First-principles data

compound & space group & system & observed & theory & remark & result \\
\hline
anatase-type zirconium(IV) oxide & I41/amd & - & ZrO2 (P21/c): volume 11.88 Å³/atom (diffraction) & PBEsol & - & cell volume per atom 14.2 Å^3/atom \\
SnGeO2 & - & sheet & - & rev-vdW-DF2 & - & average distance from each atom to its closest neighbor 2.014 angstrom; out-of-plane distance between the outermost atoms 8.214 angstrom; cell parameter a 3.194 angstrom; b lattice parameter 4.060 angstrom; avg. NN distance at the O site (3 neighbors) 2.066 angstrom \\
BaPb2As2O8 & P1 & (010) biaxial strain, ε = +1% & - & PBE & - & electron effective mass m* 0.52 m_0 \\
GeAl2SnO6 & R3 & - & - & PBE0@PBE & - & theoretical min. direct gap 3.893 eV \\
YAlBN3 & P3m1 & - & - & r2SCAN & - & electron effective mass m* 0.34 m_0 \\
fluorite-type cobalt disilicide & - & (111) biaxial strain, ε = -0.5% & - & PBEsol & - & density of states N(E) averaged over approximately EF ± 0.2 eV 0.337 states/eV per atom; Fermi velocity averaged over the Fermi surface 7.590 10⁵ m/s; strain-induced change in total energy 0.732 meV/atom; mean in-plane stress σ∥ (positive = tensile) -1.822 GPa \\
hafnium zirconium titanium oxide (HfZrTi2O8) & C222 & - & - & r2SCAN & - & theoretical energy gap 2.65 eV \\
yttrium indium nitride (YIn3N4) & Cmmm & - & - & PBE & - & calculated density 7.562 g/cc; average distance from each atom to its closest neighbor 2.347 angstrom; cell parameter a 6.697 angstrom; b lattice parameter 9.448 angstrom; cell length c 3.397 angstrom; avg. NN distance at the In site (6 neighbors) 2.371 angstrom \\
Al3AsSb2 & Imm2 & +0.8% biaxial strain in the (001) plane & - & HSE06@PBE & - & theoretical min. direct gap 1.720 eV \\
strontium hafnium tin oxide (Sr2HfSnO6) & P4/mcc & - & - & r2SCAN & doubtful & harmonic mean of the directional hole effective masses 1.903 m_0 \\
TlI & - & sheet & - & rev-vdW-DF2 & - & ionisation energy 5.36 eV \\
Ca2TiGeO6 & R3 & - & - & PBE & doubtful & harmonic mean of the directional hole effective masses 2.351 m_0 \\
Al5InGa2Sb2As6 & Pm & uniaxially strained by -1% along [010] & - & PBE & - & electron effective mass m* 0.07 m_0 \\
yttrium scandium aluminum nitride (YSc6AlN8) & C2/m & - & - & PBE & - & calculated density 4.443 g/cc; average distance from each atom to its closest neighbor 2.187 angstrom; cell parameter a 10.12 angstrom; b lattice parameter 4.566 angstrom; cell length c 8.979 angstrom; conventional unit-cell parameter β 116.3 deg \\
WPt6Al6 intermetallic & Cm & biaxially strained by -3% in the (001) plane, cell otherwise fixed & - & PBEsol & - & density of states N(E) averaged over approximately EF ± 0.4 eV 0.388 states/eV per atom; strain-induced change in total energy 35.14 meV/atom; mean in-plane stress σ∥ (positive = tensile) -12.43 GPa \\
barium strontium titanium oxide (BaSr2Ti3O9) & Cmmm & - & - & r2SCAN & - & cell volume per atom 12.2 Å^3/atom \\